First-principles data

Fe4CuPd2Ni [P4/mmm] was studied in PBEsol+SOC, where its net magnetic moment equals 1.53 μB per atom.
VTe2 (vanadium ditelluride) [P63mc] was studied in HSE06, where its net magnetic moment equals 0.49 μB per atom.
AlB2-type chromium diboride [P6/mmm] ((0001) in-plane biaxial strain of +3%) was studied in PBEsol+SOC, where its net magnetic moment equals 0.09 μB per atom.
Co2HfZr2S8 [C2/m] (in the Mn2HfZr2S8 lattice) was studied in OFR2, where its net magnetic moment equals 0.17 μB per atom.
Within r2SCAN, NbVF6 [I4/mmm] is found to have a net magnetic moment of 0.00 μB per atom.
Co4PdCu [P-6] (+1.6% strain applied along the [11-20] axis) was studied in TM, where its net magnetic moment equals 1.23 μB per atom.
Co2AgCu3 [P4/mmm] (in the Pt2AgCu3 lattice) was studied in AM05, where its net magnetic moment equals 0.56 μB per atom.
Co3Ni2 [P4/mmm] (under biaxial strain of +2.25% in the (110) plane, other dimensions fixed) was studied in r2SCAN, where its net magnetic moment equals 1.40 μB per atom. Measurements on unstrained Co0.6Ni0.4 (alloy, Fm-3m) find a saturation moment per atom of 1.33 μB.
Within PBEsol, Fe3Sn2 [R-3m] (+3% strain applied along the [0001] axis) is found to have a net magnetic moment of 1.20 μB per atom. As measured, unstrained Fe3Sn2 (R-3m) has a net moment of 1.18 μB/atom (roughly, at 5 K).
IrCoAl2 [P4/mmm] was studied in WC, where its net magnetic moment equals 0.04 μB per atom.
KCoF3 (potassium cobalt trifluoride) [P4/mmm] was studied in LDA, where its net magnetic moment equals 0.00 μB per atom.
Within r2SCAN, EuPd6Bi [Cmmm] is found to have a net magnetic moment of 0.83 μB per atom.
HfTa2VO8 [C222] was studied in PBEsol, where its net magnetic moment equals 0.21 μB per atom.
Within v2-sregTM, Y2CrPt3Si4 [P-4m2] is found to have a net magnetic moment of 0.25 μB per atom.
Within PBEsol, Mo2Co5Rh [Amm2] ((010) in-plane biaxial strain of +3%) is found to have a net magnetic moment of 0.24 μB per atom.
DyPtPb [F-43m] was studied in PBEsol (remark: not the ground state), where its net magnetic moment equals 1.65 μB per atom.
Within LDA, CrAsS4 [C2/m] (initial structure: C2) is found to have a net magnetic moment of 0.50 μB per atom.
USiS [P4/nmm] was studied in rVV10, where its net magnetic moment equals 0.68 μB per atom.
Within r²SCAN+rVV10, MgMnCoPt [P-42m] is found to have a net magnetic moment of 1.30 μB per atom.
Within r2SCAN, Sr2Mn4PbSi3 [Amm2] (in the Sr2Mn4Si3Ge lattice) is found to have a net magnetic moment of 0.86 μB per atom.
MgLa2FeO6 [C2/m] (P = 4 GPa) was studied in PBEsol, where its net magnetic moment equals 0.20 μB per atom.
Within LDA, FeCo5Li2 [I4/mmm] is found to have a net magnetic moment of 1.20 μB per atom.
Within PBEsol, Ag2CoSnS4 [I-4] is found to have a net magnetic moment of 0.00 μB per atom.
Within r2SCAN, Hf3Cr2C4N [R3m] is found to have a net magnetic moment of 0.47 μB per atom.
PtFeNi4 [Pmmm] was studied in r2SCAN, where its net magnetic moment equals 1.02 μB per atom.
MnNi2InN [P4/mmm] was studied in MS-B86bl, where its net magnetic moment equals 0.60 μB per atom.
Within r2SCAN, CrCl3 (chromium trichloride) [Pm-3m] is found to have a net magnetic moment of 0.75 μB per atom. As measured, CrCl3 (rhombohedral low-temperature phase, R-3) has a saturation moment per atom of 0.75 μB (in a saturating field, 2 K, magnetization).
MnCr2SiSe6 [R3] (under biaxial strain of +2% in the (0001) plane, other dimensions fixed) was studied in HSE06, where its net magnetic moment equals 1.10 μB per atom.
Within vdW-DF2, PbNiC2O6 [R-3m] is found to have a net magnetic moment of 0.20 μB per atom.
VSn2PtSe8 [P3m1] (-0.8% strain applied along the [0001] axis) was studied in HSEsol, where its net magnetic moment equals 0.09 μB per atom.
Mn2CoAl [F-43m] ((110) in-plane biaxial strain of -1.5%) was studied in PBEsol+SOC, where its net magnetic moment equals 1.75 μB per atom. Experimentally, unstrained Mn2CoAl (F-43m) has a saturation moment per atom of 0.5 μB (polycrystal, 5 K, SQUID magnetometry).
Rb2MnFeC6N6 [Fm-3m] (+0.5% strain applied along the [111] axis) was studied in PBEsol, where its net magnetic moment equals 0.06 μB per atom.